Computed values

crystal & symmetry & system & functional & remark & result & lab value \\
\hline
BaSr$_2$Bi$_2$O$_6$ & I4/mmm & - & CAM-B3LYP+SOC & - & calculated min. direct gap 3.596 eV & - \\
Be4ZnTe5 & I-4m2 & - & PBEsol0 & - & calculated E$_g$ 3.25 eV & - \\
HfTiMoS$_6$ & R3 & - & r2SCAN+rVV10 & - & calculated density 4.739 g/cm^3; mean nearest-neighbor separation 2.446 angstrom; unit cell dimension a 5.993 angstrom; c lattice constant 17.39 angstrom; average of the 6 shortest interatomic distances from the Ti site 2.436 angstrom & - \\
La4IrO7 & C2/m & at 4 GPa & vdW-DF-cx & - & electronic density of states near the Fermi level (within about 0.4 eV) 0.245 states/eV per atom & - \\
PbHg$_3$STe$_3$ & R3m & - & SevenNet-0 (machine-learned potential) & - & bulk modulus B 30 GPa & - \\
strontium molybdate(IV) & Imma & - & LDA & - & electronic density of states near the Fermi level (within about 0.4 eV) 0.374 states/eV per atom & - \\
Li2Ta2SeS3 & P3m1 & - & WC & - & reciprocal of the direction-averaged inverse hole effective mass 0.623 m₀ & - \\
SiC$_2$N$_4$ & Pn-3m & +1% (001) biaxial strain & PBEsol+D3(BJ) & - & total energy per atom referenced to zero strain -0.097 meV/atom; average in-plane stress (tensile positive) -0.107 GPa & - \\
LaCoSiP & P4/nmm & - & PBEsol & - & lowest q = 0 optical phonon frequency ν$_{opt}$ (minus sign if imaginary) 67.42 1/cm & - \\
KNaBeGeF6 & R3 & - & PET-MAD-S 1.6+D3(BJ) (machine-learned potential) & - & heat of formation -2.92 eV per atom & - \\
Sn$_2$ZrS$_4$Te$_2$ & P-3m1 & -1.5% strain applied along the [11-20] axis & r2SCAN+rVV10 & - & electronic density of states near the Fermi level (within about 0.2 eV) 0.258 states/eV per atom; total energy per atom referenced to zero strain 1.327 meV/atom; stress along the uniaxial loading direction (positive for tension) -1.204 GPa & - \\
Hf$_6$IrCo & I4/mmm & - & MACE-MPA-0 (machine-learned potential) & - & lowest q = 0 optical phonon frequency ν$_{opt}$ (minus sign if imaginary) 52.69 1/cm & - \\
LiZn$_2$GaS$_4$ & I-42m & -2.4% (100) biaxial strain & PBEsol & - & volume per atom 18.9 Å^3/atom & - \\
Ba$_5$Hf$_4$Se$_{13}$ & I4/mmm & - & PBEsol & doubtful: the gap is so narrow that the bands may be crossed or inverted & calculated E$_g$ 0.10 eV & - \\
YRhH$_6$ & R-3m & -3% strain applied along the [0001] axis & HSE06 & - & volume per atom 8.0 Å^3/atom & - \\
Pd$_5$NiGe$_4$ & Pm & +0.75% strain applied along the [100] axis & MACE-MPA-0 (machine-learned potential) & - & volume per atom 15.9 Å^3/atom & - \\
TlCdCrCl$_6$ & P312 & - & vdW-DF2 & - & electron effective mass 1.35 m₀ & - \\
Ba$_3$CdO$_4$ & Amm2 & - & SevenNet-0 (machine-learned potential) & without LO-TO splitting & ω$_{max}$(Γ) 366 1/cm & - \\
hcp Nb & P63/mmc & - & PET-OMat-S (machine-learned potential) & - & volume per atom 18.9 Å^3/atom & Nb (Im-3m): volume 18.56 Å³/atom (diffraction) \\
CdHgZn$_2$Te$_4$ & Pm & +2.4% equibiaxial strain in (001), other strain components zero & PBEsol & - & average in-plane stress (tensile positive) 2.271 GPa & - \\
TaNbRh6 & P4/mmm & -1.5% biaxial strain in the (001) plane & PET-OMAD-S (machine-learned potential) & - & total energy per atom referenced to zero strain 8.663 meV/atom; average in-plane stress (tensile positive) -6.719 GPa & - \\
EuNiSn$_3$ & I4mm & - & PBEsol & - & volume per atom 23.2 Å^3/atom & - \\
TaW$_2$S$_6$ & Cm & -1.6% strain applied along the [010] axis & r2SCAN+D3(BJ) & - & electronic density of states near the Fermi level (within about 0.2 eV) 0.301 states/eV per atom; total energy per atom referenced to zero strain 3.567 meV/atom; stress along the uniaxial loading direction (positive for tension) -3.799 GPa & - \\
MgSnTe$_2$ & P4/nmm & - & PET-OMAD-S (machine-learned potential) & - & heat of formation -0.54 eV per atom & - \\
ditungsten nitride & P-31m & in the Cr$_2$N lattice & MACE-MPA-0 (machine-learned potential) & - & single-crystal elastic constant C44 268.0 GPa; Poisson's ratio (Voigt–Reuss–Hill average) 0.393; v$_L$ (polycrystal) 7.175 km/s; polycrystalline transverse sound velocity 3.012 km/s; Debye temperature from elastic constants 481.5 K & - \\
La$_8$Sb$_3$As$_2$S$_3$ & C2/m & -0.5% strain applied along the [001] axis & HSEsol+SOC & - & calculated E$_g$ 0.00 eV & - \\
BaZrAs2 & P63/mmc & - & r²SCAN & - & volume per atom 26.8 Å^3/atom & - \\
BaOsF$_6$ & R-3 & - & HSE06 & - & maximum local spin moment 1.244 Bohr magnetons & - \\
C$_3$F$_6$ & P-1 & under 4 GPa pressure & DD-r2SCANH & - & calculated min. direct gap 9.547 eV & - \\
V$_3$Ir$_3$Ge$_2$Si & P-62m & - & PET-OMat-S (machine-learned potential) & - & Voigt–Reuss–Hill shear modulus 84.57 GPa; Young's modulus (Voigt–Reuss–Hill average) 219.6 GPa; single-crystal elastic constant C11 315.4 GPa; single-crystal elastic constant C12 123.8 GPa; single-crystal elastic constant C13 130.1 GPa; single-crystal elastic constant C33 246.2 GPa & - \\
Co$_3$Rh$_2$PtNi$_2$ & Cm & - & r²SCAN & - & volume per atom 12.3 Å^3/atom & - \\
Pd$_3$Cu$_2$ & R-3m & - & MACE-MPA-0 (machine-learned potential) & - & single-crystal elastic constant C44 48.31 GPa; Poisson's ratio (Voigt–Reuss–Hill average) 0.336; v$_L$ (polycrystal) 4.523 km/s; polycrystalline transverse sound velocity 2.246 km/s; Debye temperature from elastic constants 309.6 K & - \\